Computed values

| Crystal | Symmetry | System | Method | μ_spin(Cu) [μ_B] | measured |
|---|---|---|---|---|---|
| triclinic CuWO4 | - | - | LAK | 0.72 | ordered moment 0.67 μB (for Cu) |
| Cu2O(SO4) | C2/m | - | GGA-PBE | 0.51 | ordered moment 0.86 μB (monoclinic dolerophanite, for Cu, 1.5 K, neutron powder diffraction) |
| tetragonal KCuF3 | I4/mcm | - | vdW-DF2 | 0.62 | ordered moment 0.49 μB (for Cu, neutron diffraction) |
| dioptase (CuSiO3·H2O) | - | - | vdW-DF2 | 0.61 | - |
| haydeeite (Cu3Mg(OH)6Cl2) | - | - | RPBE | 0.61 | - |
| Sr2CuO2Cl2 | I4/mmm | - | r2SCANh | 0.62 | ordered moment 0.34 μB (for Cu, neutron diffraction) |
| Ca2CuO3 | Immm | - | rVV10 | 0.28 | ordered moment 0.09 μB (quasi one-dimensional corner-sharing Cu-O chain structure, single crystal, for Cu, zero-field muon spin relaxation) |
| BiCu3O2(SeO3)2Cl francisite | - | - | r2SCAN+D3 | 0.68 | - |
| CuAl2O4 spinel | - | - | revPBE | 0.62 | - |
| Cu4O3 | I4_1/amd | - | rev-vdW-DF2 | 0.39 | ordered moment 0.46 μB (for Cu, on Cu²⁺, the only magnetic site, by neutron diffraction, on a natural single crystal) |
| CaCuP2O7 | P2_1/c | - | PBE0 | 0.79 | - |
| CuHg(SeO3)2 | P21/c | on the r2SCAN structure | PBEsol with its own U and V | 0.73 | - |